formula; symmetry; functional; remark; formation energy per atom [eV atom⁻¹]; lab value
monoclinic Bi4PO4Cl; C2/m, monoclinic; WC; doubtful: it includes the strain energy of another functional's geometry; -0.94; -
In2GaP2As; Imm2; DFT (r2SCAN); doubtful: it includes the strain energy of another functional's geometry; -0.40; -
monoclinic GeSi5; C2/m, monoclinic; DFT-LDA; -; 0.00; -
rhombohedral InGaO3; R32, rhombohedral; MACE-MPA-0 (machine-learned potential); -; -1.82; -
Zn4SeS2Te; Amm2; PET-MAD-S 1.6 (machine-learned potential); -; -0.83; -
orthorhombic Si2N2O (disilicon dinitride oxide); Cmc21, orthorhombic; DFT-LDA; doubtful: it includes the strain energy of another functional's geometry; -1.99; formation enthalpy -888 kJ/mol, or -1.84 eV/atom (powder, 298.15 K, Knudsen-cell mass spectrometry)
monoclinic In3GaAlSb5; Pm, monoclinic; DFT (r2SCAN); -; -0.22; -
rhombohedral Ga5PAs4; R3m, rhombohedral; DFT-LDA; doubtful: it includes the strain energy of another functional's geometry; -0.33; -
CsAlS2; C2/c; DFT (r2SCAN); -; -1.57; -
PtNiSi2; Pm; DFT (PBEsol); -; -0.66; -
Ni2GeSi; P21/m; DFT (PBEsol); doubtful: it includes the strain energy of another functional's geometry; -0.46; -
rhombohedral La4Si3O12; R-3m, rhombohedral; DFT (PBEsol); -; -3.23; -
orthorhombic FeNiSi; Cmcm, orthorhombic; DFT (PBE); "not the ground state; doubtful: it includes the strain energy of another functional's geometry"; -0.28; -
Hf2WTi2C5; R3m; revPBE; -; -0.75; -
tetragonal LaCuOS (lanthanum copper oxysulfide); P4/nmm, tetragonal; DFT-LDA; doubtful: it includes the strain energy of another functional's geometry; -2.22; -
monoclinic Bi4Se3SI4; Pm, monoclinic; AM05; doubtful: it relaxed to a cell whose proportions differ from the given one's by over 8%; -0.46; -